Computed values

CaWMnP2 (I-4m2), -2% uniaxial strain along [100] | MVS | net magnetization: 0.62 μB per atom
TiMnTe4 (C2/m, #12), ε_biax = -0.8% in the (100) plane | PBEsol+DMFT | long-time d-shell moment in the paramagnet (maximum over sites): 3.359 μB | maximum short-time (τ = 0) d-shell moment: 3.549 μB
SnPbSeTe (Pmmm, #47), P = 2 GPa | r2SCAN meta-GGA | unit cell dimension a: 6.211 Å | b lattice parameter: 6.211 Å | lattice parameter c: 6.215 Å | density ρ: 7.377 g/cm^3 | average nearest-neighbour interatomic distance: 3.105 Å | average distance from the Pb site to its 6 nearest neighbors: 3.106 Å
Ca2CdPt4Ge3 (P-4m2, #115) | r2SCAN meta-GGA | near-Fermi-level density of states (DOS, window half-width ≈ 0.2 eV): 0.473 states/eV per atom
LuTaO4 (lutetium orthotantalate) (Cmc21, #36) | HSE06+BSE (remark: doubtful) | EB of the lowest-lying direct exciton: 0.531 eV | lowest bright exciton energy: 4.896 eV | n at 589 nm including e–h interaction: 2.203
C10H8 (P21/c), at 1.5 GPa | DFT-LDA | me*: 2.98 m0
C10H6S2 (P-1, #2) | r²SCAN+D3(BJ) | average volume per atom: 11.1 Å³/atom [lab value: volume 11.80 Å³/atom (298 K, diffraction)]
Ag3PO4 (trisilver phosphate) (I-42m, #121) | r²SCAN+D4 | calculated direct band gap: 1.059 eV
α-silver gallate | MACE-MPA-0 (machine-learned potential) | average volume per atom: 12.6 Å³/atom [lab value: AgGaO2 (Pna21): volume 13.59 Å³/atom (293 K, diffraction)]
ZrS2 (zirconium disulphide), nanosheet, cell parameters taken from SnS2 | DFT-LDA | ionization potential: 6.58 eV
AlMo5 (Cmmm, #65) | DFT (PBEsol) | Debye temperature from elastic constants: 432.5 K
Ti3MoRu3Co (P4mm), +1% biaxial strain in the (100) plane | HSE06 hybrid DFT | calculated bandgap: 0.00 eV
TiNiSi4 (F222) | r2SCAN meta-GGA | density ρ: 4.640 g/cm^3 | average nearest-neighbour interatomic distance: 2.518 Å | unit cell dimension a: 4.635 Å | b lattice parameter: 7.903 Å | lattice parameter c: 8.556 Å | average distance from the Si site to the atoms in its nearest-neighbour shell: 2.692 Å
TaRuGe (P-6m2, #187) | r2SCAN meta-GGA | average volume per atom: 15.3 Å³/atom
SbInF6 (R-3, #148), ε_biax = -1.5% in the (0001) plane | r2SCAN meta-GGA | unit cell dimension a: 5.309 Å | lattice parameter c: 15.40 Å | density ρ: 4.645 g/cm^3 | average nearest-neighbour interatomic distance: 2.103 Å | shortest F–neighbor distance in the first coordination shell: 2.090 Å | longest F bond length in the first coordination shell: 2.190 Å
ordered Cd0.2Hg0.8Se (I-4, #82), -4.5% (001) biaxial strain, out-of-plane dimension fixed | r2SCAN meta-GGA | average nearest-neighbour interatomic distance: 2.590 Å | shortest Se–neighbor distance in the first coordination shell: 2.580 Å | longest Se bond length in the first coordination shell: 2.604 Å
ordered Ta0.5Nb0.5W0.5Mo0.5 (Imm2, #44) | rVV10 (remark: doubtful: it includes the strain energy of another functional's geometry) | formation energy from the elements: -0.10 eV/atom
C2H12B2N2 (P21/c, #14) | HSE06+D3(BJ) | calculated direct band gap: 7.793 eV
Ti5Mo4 (P-3m1, #164), ε_biax = +1.2% in the (10-10) plane | EAM (force field) | E(ε) − E(0): 4.168 meV per atom | average in-plane stress (σxx + σyy)/2 (tensile > 0): 3.318 GPa
Ba2C3 (Pnnm, #58) | MN12-L | calculated bandgap: 0.41 eV
BaScRhO6 (P-31c, #163), ε_biax = -2% in the (0001) plane | r2SCAN meta-GGA | largest atomic spin magnetic moment: 1.031 μB | E(ε) − E(0): 6.884 meV per atom | average in-plane stress (σxx + σyy)/2 (tensile > 0): -3.379 GPa
C4H6N2S2Ge (Pmmn) | rVV10 | average volume per atom: 13.0 Å³/atom
RbNbO3 (rubidium niobate) (P4mm, #99) | rSCAN (remark: doubtful: it relaxed to a cell whose proportions differ from the given one's by over 8%) | average volume per atom: 16.2 Å³/atom [lab value: RbNbO3 (P-1): volume 17.24 Å³/atom (diffraction)]
HfSn2S2Se4 (Cm, #8) | PET-OMat-S+D3(BJ) (machine-learned potential) | lowest optical phonon frequency at Γ (imaginary shown as negative): 42.29 cm⁻¹
Nb5Mn4Ru (P4/mmm, #123), +3% (001) biaxial strain, out-of-plane dimension fixed | r2SCAN meta-GGA (remark: doubtful) | E(ε) − E(0): 43.00 meV per atom
CuAuInAlTe4 (I-4, #82), ε_biax = -1.6% in the (110) plane | DFT (PBEsol) | E(ε) − E(0): 4.252 meV per atom | average in-plane stress (σxx + σyy)/2 (tensile > 0): -1.460 GPa
PdNi2Zn (P4/mmm, #123), cell parameters taken from PdNi2Al | AM05 | near-Fermi-level density of states (DOS, window half-width ≈ 0.2 eV): 1.070 states/eV per atom | average electron speed at the Fermi level: 2.697 10⁵ m/s | spin polarization near the Fermi level: -41.99 % | largest atomic spin magnetic moment: 0.490 μB
Hf2TaSi2Ge (Cmmm) | r²SCAN+SOC | average volume per atom: 17.1 Å³/atom
BeMg3TeS3 (Amm2, #38) | PBEsol0 | calculated direct band gap: 3.602 eV | median energy of optical transitions: 7.912 eV
Y2Sc2BiS3 (Cmmm) | HSE06 hybrid DFT | bulk modulus B0: 88 GPa
CrFe2Ni5 (I4/mmm, #139), ε_biax = -2% in the (001) plane | DFT (PBEsol) (remark: doubtful) | near-Fermi-level density of states (DOS, window half-width ≈ 0.2 eV): 0.899 states/eV per atom | spin polarization near the Fermi level: -63.76 % | largest atomic spin magnetic moment: 2.465 μB | E(ε) − E(0): 8.383 meV per atom | average in-plane stress (σxx + σyy)/2 (tensile > 0): -6.467 GPa
CoAu2CuBi2 (C2/m, #12) | SOGGA | near-Fermi-level density of states (DOS, window half-width ≈ 0.4 eV): 0.694 states/eV per atom | largest atomic spin magnetic moment: 1.122 μB